Simulation summary

According to AM05, Nb on the Hf site (site 2 of 2) in Hf2Zr3TaN6 [P3m1] (x_Nb = 25%) has a density of states within about 0.4 eV of the Fermi level of 0.321 states/eV per atom.
According to PBE, Ga on the Si site in VSiC2 [P3m1] (substitution level 1/9) (remark: doubtful) has a mean distance from the doped site to its 4 nearest neighbours of 2.047 Å.
According to PBE+D3(BJ), ordered SnTe0.25S0.75Se [P3m1] has a hole mass (harmonic mean over directions) of 0.603 m_e.
According to PBE, the (11-20) surface of CoAgAl [P3m1] (4.2 Å film) has a surface energy of 1.2 J/m2.
At the r²SCAN level, the (010) facet of ordered Zr1.5Ti0.5N [Amm2] (7.7 Å thick film) shows a surface energy of 2.3 J/m2.
According to r²SCAN, a neutral Ga-on-Hf antisite (13-fold site) in Hf6FeGa2 [P-62m] (27-atom host supercell) has a density of states within about 0.4 eV of the Fermi level of 0.842 states/eV per atom.
According to RPBE, a two-dimensional (2D) nanosheet of PbSiCTe [R3m] (layer count 1) (remark: doubtful) has an electron affinity of 3.7 eV.
At the PBE+D3(BJ) level, a two-dimensional (2D) nanosheet of ordered W0.5Mo0.5SSe [Pm] (layer count 1) shows an energy of formation of -0.7 eV/atom.
At the r2SCAN+D3(BJ) level, WMo2ReS8 [Pmm2] shows a lattice constant a of 3.164 Å, a lattice constant b of 12.31 Å and a lattice constant c of 5.503 Å.
At the PET-OMat-S (machine-learned potential) level, CrGeTe2 [Pnnm] (remark: without LO-TO splitting) shows a top optical phonon of 182 cm-1.
At the PET-OMat-S (machine-learned potential) level, ordered Sn0.5Si0.5C [R3m] shows an energy of formation of 0.4 eV/atom.
At the MS2 level, a two-dimensional (2D) nanosheet of platinum disulfide [P-3m1] (4 layers thick) shows a calculated band gap of 0.6 eV. As measured, PtS2 (P-3m1) has an optical gap of 1.6 eV (nanostructure, 1 layer).
At the PBE level, PbSi2GeSn2 [P3m1] shows a density of states within about 0.4 eV of the Fermi level of 0.077 states/eV per atom.
At the r²SCAN level, ordered Ge0.5Si0.5CrTe3 [R3] (remark: doubtful: it includes the strain energy of another functional's geometry) shows an energy of formation of -0.3 eV/atom.
At the LDA level, the (11-20) facet of PtSTe [P3m1] (7.7 Å thick film) shows a work function of 5.3 eV.
According to PBE, TiSnSi2O8 [P3m1] has a mean electron mass of 0.94 m_e.